First-principles data

Ga7P3As3Sb (No. 160) (+1.2% uniaxial strain along [0001]) was studied in DFT-PBEsol, where its mean atomic volume equals 22.5 Å³ per atom.
Within DFT-PBEsol, ZnWN2 (No. 194) is found to have a mean atomic volume of 9.8 Å³ per atom.
MoV2C2 (No. 166) (on the lattice of TiV2C2) was studied in optB88-vdW, where its calculated band-gap energy equals 0.00 eV.
CsZnBiF6 (No. 149) was studied in DFT (LDA), where its calculated direct gap Eg,dir equals 4.607 eV.
W2Mo2Si5Ge3 (I4mm) was studied in hybrid DFT (HSE06), where its ΔEf equals -0.29 eV atom⁻¹.
Within hybrid DFT (HSE06), fluorite-type germanium oxide is found to have a calculated band-gap energy of 1.21 eV. Experimentally, GeO2 (rutile, P42/mnm) has a band gap of 4.68 eV (10 K, optical absorption).
Within PET-OMAD-S (machine-learned potential), MgGa2SnN4 (No. 121) is found to have a mean atomic volume of 12.6 Å³ per atom.
Within hybrid DFT (HSE06), Ba2AlGa3Te8 (No. 111) is found to have a calculated band-gap energy of 1.52 eV.
Within hybrid DFT (HSE06), HgAlSeI (P3m1) is found to have a calculated band-gap energy of 1.82 eV.
Within DFT (LDA), ZrSnPt3Se10 (No. 156) (at 6 GPa) is found to have a mean atomic volume of 19.5 Å³ per atom.
Within rev-vdW-DF2, HfRh2Zn (No. 47) (remark: doubtful: it includes the strain energy of another functional's geometry) is found to have a ΔEf of -0.80 eV atom⁻¹.
GePtS3Se (No. 12) was studied in PET-OMAD-S (machine-learned potential), where its G_VRH equals 31.44 GPa, its modulus of elasticity (Hill average) equals 78.39 GPa, its Hill-averaged Poisson ratio equals 0.247, its polycrystalline P-wave velocity equals 3.929 km/s, its shear sound speed (polycrystalline) equals 2.278 km/s and its θD^el equals 276.2 K.
AgInSnS4 (No. 82) was studied in DFT (LDA), where its C13 equals 30.25 GPa, its C33 equals 54.79 GPa, its C44 equals 26.41 GPa, its Hill-averaged Poisson ratio equals 0.281, its polycrystalline P-wave velocity equals 3.604 km/s and its shear sound speed (polycrystalline) equals 1.990 km/s.
NbPd4 (I4/m) (-1% biaxial strain in the (001) plane) was studied in DFT (LDA), where its average DOS within approximately ±0.2 eV of the Fermi level equals 0.817 states/eV per atom.
Fr2MnI5Cl (No. 107) was studied in hybrid DFT (HSE06), where its ΔEf equals -1.12 eV atom⁻¹.
Within DFT-PBEsol, Y2FeZnO6 (No. 148) (on the lattice of La2FeZnO6) is found to have a mean nearest-neighbour (NN) spacing of 1.985 Å and an average nearest-neighbor distance at the 9-coordinate Y site of 2.575 Å.
TiW2Co (Imm2) was studied in hybrid DFT (HSE06), where its mean atomic volume equals 14.8 Å³ per atom.
Within DFT (r2SCAN), Ag2In2TeSe3 (No. 5) is found to have a conduction-band effective mass of 0.06 m0.
Within DFT (r2SCAN), GaBNP (No. 156) (-1.5% biaxial strain in the (10-10) plane) is found to have an E_strained − E_unstrained of 7.702 meV per atom and a mean biaxial stress (tension positive) of -6.952 GPa.
ZrPtSe2Te2 (No. 156) (-0.75% uniaxial strain along [11-20]) was studied in TASK, where its average DOS within approximately ±0.2 eV of the Fermi level equals 0.108 states/eV per atom.
Hf2InN2 (No. 10) was studied in HSE06+D3(BJ), where its mean atomic volume equals 15.7 Å³ per atom.
Within DFT (r2SCAN), 2H delafossite silver aluminum oxide (+2% uniaxial strain along [0001]) is found to have an E_strained − E_unstrained of 6.421 meV per atom and a longitudinal stress in uniaxial tension (+) or compression (−) of 9.151 GPa.
KMg4SbBi2 (No. 123) was studied in PBEsol+D3(BJ), where its softest optical mode frequency at q = 0 (negative if unstable) equals 44.47 cm^-1.
Within DFT-PBEsol, CaCdSn2O6 (No. 44) is found to have a θD^el of 477.9 K.